{"compound": "orthorhombic intermetallic BaPb", "space_group": "Cmcm", "measured": "a = 5.29, b = 12.6, c = 4.78 Å (on the paper's own axes)", "method": "PBE", "unit cell dimension a [angstrom]": 5.384, "b [angstrom]": 12.87, "length of lattice vector c [angstrom]": 4.895, "mass density [g/cm^3]": 6.745, "average distance from each atom to its closest neighbor [angstrom]": 3.438, "minimum distance between any two atoms [angstrom]": 3.171}
{"compound": "trigonal WSiC2 (11-20)", "space_group": "P3m1", "system": "d_slab = 7.7 Å", "method": "PBEsol", "average distance from each atom to its closest neighbor [angstrom]": 1.891, "film thickness measured between the outermost atomic centers [angstrom]": 6.370, "minimum distance between any two atoms [angstrom]": 1.811}
{"compound": "monoclinic niobium vanadium oxide NbVO5 (010)", "space_group": "Cm", "system": "d_slab = 3.7 Å", "method": "PBE", "theoretical E_g [eV]": 2.26}
{"compound": "cubic cadmium oxide CdO (110)", "space_group": "Fm-3m", "system": "d_slab = 5.1 Å", "measured": "CdO (Fm-3m): mean surface energy 0.5 J/m² (rough surface enthalpy from heat of dissolution of powder, heat of solution calorimetry)", "method": "PBE", "specific surface energy [J m-2]": 1.22}
{"compound": "chromium platinum selenide CrPtSe4", "system": "nanosheet", "method": "LDA", "maximum local spin moment [μ_B]": 2.572}
{"compound": "tetragonal tin lead sulfide SnPbS2 (110)", "space_group": "P4/mmm", "system": "d_slab = 8.8 Å", "method": "SevenNet-l3i5 (machine-learned potential)", "specific surface energy [J m-2]": 0.21}
{"compound": "monoclinic InSe", "system": "nanosheet, 4-layer stack", "method": "PBE+D3(BJ)", "cleavage energy E_cl [J m-2]": 0.53}
{"compound": "rhombohedral ordered Sc0.6In0.4N", "space_group": "R-3m", "system": "neutral In vacancy (VIn), 30 atoms/cell", "method": "PBE", "average outward movement of the atoms coordinating the defect site [angstrom]": 0.125, "largest atomic shift in the host crystal [angstrom]": 0.132}
{"compound": "tetragonal ordered Si0.5Ge0.5O2", "space_group": "P-4m2", "method": "PBE0@PBE", "theoretical E_g [eV]": 5.53}
{"compound": "Ti2HfCN2", "space_group": "Imm2", "system": "(010) surface, 6.5 Å film", "method": "PET-OMat-S (machine-learned potential)", "specific surface energy [J m-2]": 1.32}
{"compound": "theta-TaN (11-20)", "system": "d_slab = 7.4 Å", "measured": "TaN (phase not stated): work function 4.3 eV (film, approximate, gate metal)", "method": "PBE", "electron work function [eV]": 4.42}
{"compound": "modderite (CoAs)", "system": "(010) face, d_slab = 7.0 Å", "method": "r2SCAN+rVV10", "net spin moment [μ_B/atom]": 0.24}
{"compound": "trigonal lithium calcium phosphide LiCaP", "space_group": "P31m", "system": "neutral P vacancy (VP) (next to 3 Ca and 6 Li), 27 atoms/cell", "method": "LDA", "remark": "doubtful: the moment doesn't fit the electron count, so bands are partly filled on this k-mesh", "total spin magnetic moment of the cell [μ_B]": 0.501, "maximum local spin moment [μ_B]": 0.013}
{"compound": "L10 NiFe", "space_group": "P4/mmm", "system": "(101) surface, 6.1 Å film", "method": "MACE-MPA-0 (machine-learned potential)", "specific surface energy [J m-2]": 2.13}
{"compound": "tetragonal SiO2 (100)", "space_group": "I4_1/amd", "system": "d_slab = 7.0 Å", "measured": "bulk SiO2 (P42/mnm): optical gap 8.75 eV (single crystal, 290 K, optical absorption threshold)", "method": "LDA", "theoretical minimum direct band gap [eV]": 4.668}
{"compound": "ordered GaSe0.5S0.5", "system": "nanosheet", "method": "MS2", "remark": "doubtful", "ionization potential [eV]": 6.40}